Computed values

InTe2 (R-3m, No. 166) by r2SCAN+rVV10 => calculated E_g 0.00 eV
BaTeO3 (P21/m, No. 11) by HSE06 => calculated E_g 3.85 eV [measured: optical gap 3.8 eV (from a Tauc plot for direct transitions, at an unstated temperature, by diffuse reflectance, on a powder)]
cubic Laves phase PrMg2 by PBE (remark: 4f levels left out) => calculated E_g 0.00 eV
Pt2Ga2Sn (P63/mmc, No. 194) by r2SCAN => calculated E_g 0.00 eV
Zr8P9Se7 (P4mm) by r2SCAN+rVV10 => calculated E_g 0.00 eV
Cs5GdO4 (I-4) by r2SCAN => calculated E_g 1.69 eV
Cs2CaTe2 (P-3m1, No. 164) by DD-RSH-CAM with spin-orbit coupling => calculated E_g 2.97 eV
CsPdSi (C2/m, No. 12) by r2SCAN => calculated E_g 0.00 eV
TlSrCl3 (Pnma, No. 62) by r2SCAN+rVV10 => calculated E_g 3.58 eV
V2Au6AlC (Pm, No. 6), NM calculation by r2SCAN => calculated E_g 0.00 eV
Y2GeI2 (R-3m, No. 166) by optB86b-vdW => calculated E_g 0.13 eV
YOAt (C2/m, No. 12) by HSE06+D3 => calculated E_g 3.37 eV
KPbBiF6 (Cmcm, No. 63) by r2SCANh => calculated E_g 5.48 eV
Po (Pm-3m) by r2SCAN+rVV10 => calculated E_g 0.00 eV [measured: band gap 0 eV (metallic, no gap)]
Cd4GeSe6 (Cc, No. 9) by HSE06 => calculated E_g 1.66 eV [measured: band gap 1.77 eV (single crystal, direct, photocurrent quantum yield spectra)]
BeTiN2 (P-3m1, No. 164) by HSE06 => calculated E_g 3.52 eV
LaPdGe (I41md, No. 109) by PBEsol => calculated E_g 0.00 eV
Cs2In3Br9 (P-3m1) by HSE06 => calculated E_g 1.88 eV
AcTh3N5 (P3m1, No. 156) by HSE06 => calculated E_g 1.28 eV
BaHCl (P4/nmm) by HSE06 => calculated E_g 4.36 eV
TaVO5 (P4/n, No. 85) by HSE06 => calculated E_g 3.32 eV
CuI (P-43m, No. 215) by r2SCAN+rVV10 => calculated E_g 2.05 eV [measured: CuI (cubic (Td)): band gap 3.12 eV (single crystal, direct)]
Na2CuH3 (P-62m, No. 189) by PBE => calculated E_g 0.19 eV
Ba2OBr2 (Ibam, No. 72) by DD-r2SCANH with spin-orbit coupling => calculated E_g 5.82 eV
NiPdO4 (P21/c, No. 14) by r2SCAN+rVV10 => calculated E_g 0.00 eV
ZnSnSb2 (I-42d) by HSE06 => calculated E_g 0.58 eV [measured: band gap 0.4 eV (chalcopyrite)]
CsBaAu2 (Pmmn, No. 59) by PBE => calculated E_g 0.00 eV
Mg2RuH6 (Fm-3m, No. 225) by HSE06 => calculated E_g 4.53 eV
ErPdGa2 (Cmcm) by r2SCAN (remark: 4f levels left out) => calculated E_g 0.00 eV
LiMgN (Pnma) by HSE06 => calculated E_g 3.48 eV [measured: LiMgN (alloy, Fm-3m): band gap 3.2 eV (photoacoustic spectroscopy)]
NiRhBi2 (P-3m1, No. 164) by r2SCAN => calculated E_g 0.00 eV
VO2(NO3) (P21/m) by HSE06 => calculated E_g 3.08 eV